Computed values

According to PBEsol, Co6Ga5Ge (space group #65) has a mean atomic volume of 11.5 Å³ per atom. According to rev-vdW-DF2, tantalum disulfide (space group #8) has a mean atomic volume of 19.1 Å³ per atom. As measured, TaS2 (Fmm2) has a volume of 35.06 Å³/atom (diffraction). According to PBEsol, α-CV2 has a mean atomic volume of 10.6 Å³ per atom. As measured, it has a volume of 10.99 Å³/atom (diffraction). At the PET-OMat-S (machine-learned potential) level, Nb2VMoCr8 (space group #115) shows a mean atomic volume of 13.4 Å³ per atom. At the r2SCAN level, In2AlGaSe6 (space group #1) shows a mean atomic volume of 27.5 Å³ per atom. According to PBEsol, BaSr3Zn2 (space group #99) has a mean atomic volume of 36.5 Å³ per atom. At the Stillinger-Weber (force field) level, HgZnSe2 (space group #122) shows a mean atomic volume of 25.3 Å³ per atom. According to PET-OMAD-S (machine-learned potential), Pd2Se3 (space group #60) has a mean atomic volume of 19.1 Å³ per atom. At the MACE-MPA-0 (machine-learned potential) level, monoclinic wolframite-type copper tungstate (space group #13) (remark: not the ground state) shows a mean atomic volume of 11.6 Å³ per atom. As measured, CuWO4 (P-1) has a volume of 11.10 Å³/atom (diffraction). At the PBEsol level, LaRh4Hg (space group #216) shows a mean atomic volume of 17.4 Å³ per atom. At the PBEsol level, ZrTiAg (space group #129) shows a mean atomic volume of 18.5 Å³ per atom. According to r2SCAN, Ir3Rh (space group #194) has a mean atomic volume of 14.2 Å³ per atom.